{"compound": "HgI (mercury(I) iodide)", "space_group": "I4/mmm", "system": "-1% biaxial strain parallel to (001)", "method": "GW (G₀W₀@r2SCAN)", "theoretical E_gap [eV]": 2.86, "lab value": "HgI (I4/mmm): band gap 2.37 eV (at 300 K, by optical absorption, on a single crystal)"}
{"compound": "SrTa2O6", "space_group": "C2/m", "system": "+1.5% biaxial strain in the (100) plane, other dimensions held", "method": "r²SCAN", "theoretical E_gap [eV]": 4.57, "lab value": "unstrained SrTa2O6 (phase not stated): band gap 4.4 eV (powder)"}
{"compound": "V4CoNi3Si4", "space_group": "Pmm2", "system": "P = 2 GPa", "method": "HSE06", "theoretical E_gap [eV]": 0.00}
{"compound": "Ca2AlNS2", "space_group": "Cmc21", "method": "GW (G₀W₀@r2SCAN)", "theoretical E_gap [eV]": 4.52}
{"compound": "VNi7", "space_group": "P-6m2", "system": "on the lattice of HfNi7", "method": "PBEsol", "theoretical E_gap [eV]": 0.00}
{"compound": "Zn4Cu3", "space_group": "I4/mmm", "system": "-1.5% strain applied along the [110] axis", "method": "HSE06", "theoretical E_gap [eV]": 0.00}
{"compound": "HfMo2TiO8", "space_group": "P2/m", "method": "HSE06", "theoretical E_gap [eV]": 0.00}
{"compound": "ordered LiAuSe0.5S0.5", "space_group": "C2/m", "system": "+0.5% biaxial strain parallel to (010)", "method": "HSE06", "remark": "doubtful: two programs disagree under PBEsol", "theoretical E_gap [eV]": 1.90}